chalcopyrite ZnGeP2 (I-42d), -1% biaxial strain in the (001) plane by PBEsol (remark: without LO-TO splitting) -> ω_max(Γ) 391 cm-1 [experiment: unstrained ZnGeP2 (I-42d): highest zone-centre phonon 399 cm⁻¹ (optical phonon spectroscopy)]
HfTiTe4 (Imm2) by PBEsol -> volume 27.9 Å³ per atom
Li2HgBr4 (P-42m) by PBEsol -> volume 28.3 Å³ per atom
PdPbF6 (R-3m) by SevenNet-l3i5 (machine-learned potential) -> E_f -1.75 eV atom⁻¹
CuGeAsSe (R3m) by PET-MAD-S 1.6 (machine-learned potential) -> arithmetic mean of the Voigt and Reuss shear moduli 30.83 GPa, E_Hill 80.03 GPa, elastic tensor component C11 110.3 GPa, elastic tensor component C12 48.36 GPa, elastic tensor component C13 36.70 GPa, elastic tensor component C33 131.0 GPa
ScRhCuAu (Pmmm) by r²SCAN -> volume 15.2 Å³ per atom
Ti2SbS (R3m) by r2SCAN+rVV10 -> density of electronic states g(E) within roughly 0.2 eV on either side of the Fermi level 0.636 states/eV per atom, ⟨v_F⟩ 3.934 10⁵ m/s
RhGe2 (Pnnm) by r²SCAN -> volume 16.9 Å³ per atom
LaAg2Al2 (I4/mmm), +0.75% biaxial strain in the (110) plane by HSE06 -> density of electronic states g(E) within roughly 0.2 eV on either side of the Fermi level 0.458 states/eV per atom, E(ε) − E(0) 0.945 meV atom⁻¹, ⟨σ_∥⟩ (tension positive) 0.868 GPa
Rh2Ni4In2BC (I4/mmm) by SOGGA11 -> E_f -0.23 eV atom⁻¹
Pb3SnSe4 (R-3m), biaxially strained by -2% in the (0001) plane by HISS -> volume 28.0 Å³ per atom
BaSrAu4 (P6/mmm) by HSE06 -> density of electronic states g(E) within roughly 0.2 eV on either side of the Fermi level 0.286 states/eV per atom